Computed values

tetragonal ordered AlP0.75As0.25 in I-42m, #121, uniaxial strain ε = +2.4% along [001] | r2SCAN | lowest Γ-point phonon frequency excluding acoustic modes (imaginary reported as negative): 137.6 cm⁻¹ | directionally averaged lattice thermal conductivity κL at 300 K: 50.06 W/m-K | κL (⊥ c, 300 K): 50.83 W/m-K | c-axis phonon thermal conductivity κph at T = 300 K: 48.52 W/m-K | isotopically pure lattice thermal conductivity κ_pure at 300 K, averaged over x, y and z: 50.06 W/m-K
orthorhombic AlCsSSe in Ama2, #40 | PBEsol | me*: 0.34 m_e
Cd2Ge2P3Sb in C2 | r2SCAN | lowest Γ-point phonon frequency excluding acoustic modes (imaginary reported as negative): 54.10 cm⁻¹
trigonal zinc(II) iodide (ZnI2) in P-3m1, #164 | r2SCAN+rVV10 | calculated lowest direct bandgap: 2.739 eV [experiment: ZnI2 (I41/acd): band gap = 4.75 eV]
rhombohedral Cd3HgS2Se2 in R3m, #160 | PET-OMat-S (machine-learned potential) | cell volume per atom: 28.2 Å³/atom
monoclinic bismuth orthoniobate (BiNbO4) in Cm, #8 | MACE-MPA-0 (machine-learned potential) | cell volume per atom: 16.4 Å³/atom [experiment: BiNbO4 (P-1): volume = 13.55 Å³/atom (diffraction)]
trigonal AlMgPb2Y in P3m1, #156 | vdW-DF3-opt1 | formation energy per atom: -0.20 eV/atom
cubic C4Hf3Nb in Pm-3m, #221 | PBEsol | formation energy per atom: -0.93 eV/atom
MgGa2Se4 in P-42m | PBEsol (remark: doubtful) | mean clamped-ion dielectric constant: 6.998 | static refractive index n(0) averaged over directions: 2.645
Mn2GeTe4 in I-42m | PBEsol+U | calculated lowest direct bandgap: 0.702 eV
tetragonal Cd2MgSe5Zn2 in I-4m2, #119 | PBEsol (remark: doubtful) | static dielectric constant: 10.1
tetragonal Cl4In2Se in I4/mmm, #139 | HSE06 | lowest Γ-point phonon frequency excluding acoustic modes (imaginary reported as negative): 15.12 cm⁻¹
rhombohedral Ac2H4S in R-3m, #166 | HSE06 | calculated band gap: 3.54 eV
orthorhombic gallium orthotantalate (GaTaO4) in Cmmm, #65, uniaxial strain ε = +1% along [100] | PET-MAD-S 1.6 (machine-learned potential) | directionally averaged lattice thermal conductivity κL at 300 K: 14.14 W/m-K | isotopically pure lattice thermal conductivity κ_pure at 300 K, averaged over x, y and z: 14.18 W/m-K
tetragonal ordered Sn0.25Si0.75 in P-4m2, #115, 1 GPa | HSE06 | cell volume per atom: 23.0 Å³/atom
orthorhombic Hf2N2S in Immm, #71 | HSE06 | calculated band gap: 3.18 eV